* orthorhombic YSc$_4$N$_5$ (#71): DFT (PBE) d$_{max}$ from Sc to its first coordination shell 2.338 Å
* trigonal ordered In$_{0.5}$Al$_{0.5}$N (#156), +1% axial strain in the [0001] direction: DFT (PBE) V/N 13.3 Å³ per atom
* w-boron nitride, +1.5% (0001) biaxial strain: DFT (PBEsol) static ε$_r$ 6.9; vs measured: unstrained BN (hexagonal, P63/mmc): static permittivity = 4 (ceramic, hot isostatically pressed, porosity up to 2%)
* rhombohedral PbSi$_4$C$_5$ (#160): DFT (PBE) ρ$_{calc}$ 5.277 g/cc, avg. NN distance r$_{NN}$ 1.915 Å, length of lattice vector a 3.215 Å, unit-cell parameter c 40.04 Å, mean distance between the lead site and the 4 closest atoms 2.187 Å
* CdMnSeTe (R3m), +1% uniaxial strain along [0001]: DFT (LDA) (remark: not the ground state; doubtful: the gap is so narrow that the bands may be inverted) directionally averaged hole effective mass (harmonic mean) 0.132 m_e
* hexagonal ordered GaSe$_{0.5}$S$_{0.5}$ (#186), -0.5% (0001) biaxial strain: r2SCAN+D4 CBM effective mass 0.48 m_e
* monoclinic Au$_3$Pd$_5$Sn$_8$ (#6): DFT (PBEsol) ρ$_{calc}$ 10.43 g/cc, avg. NN distance r$_{NN}$ 2.729 Å, length of lattice vector a 7.218 Å, unit-cell parameter b 4.076 Å, unit-cell parameter c 11.21 Å, β (conventional cell) 90.08 deg
* trigonal CdZnSSe (#156), -2% (0001) biaxial strain: DFT (PBEsol) computed E$_g$ (direct) 0.307 eV; vs measured: Cd0.5Zn0.5S0.5Se0.5 (wurtzite, P63mc): band gap = 2.43 eV (film, 300 K, optical transmission)